W-Mo-Ir-Ru compound WMoIr2Ru4 (Amm2) by DFT (r2SCAN) → calculated Eg 0.00 eV
Ba3SiSe (Imma) by MACE-MPA-0+D3(BJ) (machine-learned potential) → V/N 41.9 Å^3/atom
Ca-Zn-Al compound Ca4Zn2Al (R-3m) by mBEEF (remark: doubtful: it includes the strain energy of another functional's geometry) → ΔHf -0.13 eV per atom
Zr-Al compound Zr2Al3 (Fdd2), -3% biaxial strain in the (001) plane by DFT (PBEsol) → V/N 17.6 Å^3/atom
Au-Ag-Pd-In compound AuAgPd2In2 (P3m1), +2% biaxial strain in the (0001) plane by PET-OMat-S (machine-learned potential) → strain energy per atom 8.171 meV per atom, average of the two in-plane principal stresses (tension taken as positive) 3.542 GPa
K2Pt4SeS5 (Cm), on the lattice of Rb2Pt4SeS5 by GW (G0W0@HSE06) → calculated Eg^dir 2.551 eV
U-V compound UV2 (Fd-3m), +4.5% uniaxial strain along [001] by DFT (r2SCAN) → lowest optical phonon frequency at Γ (imaginary shown as negative) 78.24 cm⁻¹
AgFe2SbTe4 (Aem2) by mBEEF → magnetic moment per atom 0.04 μ_B/atom
lead titanium oxide PbTi4O9 (C2), on the lattice of PbGe4O9 by r2SCAN+rVV10 → calculated Eg^dir 3.142 eV
copper(II) aluminate spinel, +0.5% uniaxial strain along [001] by DFT (r2SCAN) → near-Fermi-level density of states (DOS, window half-width ≈ 0.4 eV) 0.408 states/eV per atom, near-EF spin polarization -96.72 %, maximum atom-resolved spin moment 0.668 μ_B, strain energy per atom -0.449 meV per atom, uniaxial stress σ (positive in tension) -1.328 GPa
Y-Cu-Ag-Mg compound Y3CuAg2Mg3 (P-62m) by DFT (r2SCAN) → V/N 22.7 Å^3/atom
Zr-Tl compound Zr5Tl (Cmmm), +2.4% biaxial strain in the (010) plane by DFT (r2SCAN) → near-Fermi-level density of states (DOS, window half-width ≈ 0.2 eV) 1.145 states/eV per atom, strain energy per atom 6.453 meV per atom, average of the two in-plane principal stresses (tension taken as positive) 1.744 GPa
MgCd3STe3 (R3m) by DFT (PBEsol) → Debye temperature (elastic) 173.1 K
Ga2STe2 (C2/m) by rev-vdW-DF2 → ΔHf -0.40 eV per atom
magnesium tungsten oxide Mg2WO5 (Cmcm) by DFT (PBEsol) → V/N 12.0 Å^3/atom
Ni-Au-Cu-In compound NiAuCuIn (P4_222) by hybrid DFT (HSE06) → near-Fermi-level density of states (DOS, window half-width ≈ 0.4 eV) 0.282 states/eV per atom
Be8HfTi3 (Fmmm) by DFT (r2SCAN) → V/N 11.8 Å^3/atom
Na2Zn3Cd5P2As4 (Fmm2) by DFT (r2SCAN) → calculated Eg 0.41 eV
BaK2GeSSe3 (P1) by DFT (PBEsol) → effective mass of electrons 0.50 m_e
chalcopyrite silver gallium ditelluride by MACE-MPA-0+D3(BJ) (machine-learned potential) → V/N 30.2 Å^3/atom; vs expt.: volume 29.51 Å³/atom (diffraction)
CsAuS2O8 (P-1) by DFT (LDA) (remark: doubtful: it includes the strain energy of another functional's geometry) → ΔHf -1.56 eV per atom
La2GeBr2 (P-3m1) by rev-vdW-DF2 → a 4.401 Å, lattice parameter c 9.862 Å, mass density 5.123 g cm⁻³, mean NN distance 3.070 Å
MgPb2Sn3Te5Se (Cm) by PET-MAD-S 1.6 (machine-learned potential) → ΔHf -0.49 eV per atom
barium ruthenium nickel oxide BaRuNi3O8 (R-3m) by DFT (PBEsol) (remark: doubtful) → V/N 13.7 Å^3/atom